DFT results

Crystal  Symmetry  System  Functional  Remark  Result  expt.
ordered Sn$_{0.25}$Si$_{0.75}$O$_2$  C2/m, #12  -3% (010) biaxial strain  DFT-PBE  -  calculated minimum direct band gap 3.390 eV  -
ordered W$_{0.75}$Mo$_{0.25}$S$_{1.25}$Se$_{0.75}$  Pm, #6  -  PBE0@PBE  -  calculated minimum direct band gap 2.460 eV  -
spinel-type Li$_2$MoO$_4$  -  -  DFT-PBEsol  -  mean atomic volume 10.6 A^3/atom  Li2MoO4 (R-3): volume = 13.49 Å³/atom (150 K, diffraction)
Sn$_3$S$_4$Se$_2$  -  two-dimensional structure, in-plane strain: +0.5%, biaxial  PET-OMat-S (machine-learned potential)  -  strain energy 0.495 meV per atom; mean in-plane 2D stress (positive = tensile) 0.386 N/m  -
Na7LiB4O10  P1  -1% biaxial strain in the (001) plane  HSE06@PBE  -  calculated minimum direct band gap 5.484 eV  -
IrCoNi$_2$Si$_4$  Pm, #6  -  PET-OMat-S (machine-learned potential)  without LO-TO splitting  ω$_{max}$(Γ) 439 cm^-1  -
Li3Cl2Br  P-6m2  -  revPBE+D3(BJ)  -  calculated minimum direct band gap 4.981 eV  -
NbSiC$_2$  R3m, #160  -  DFT-PBE  -  cell parameter a 3.207 Å; cell length c 16.71 Å; crystallographic density D$_x$ 4.855 g/cm³; nearest-neighbor distance averaged over all atoms 1.967 Å; d$_{min}$(C–first shell) 1.928 Å; longest C–neighbour distance in the first coordination sphere 2.056 Å  -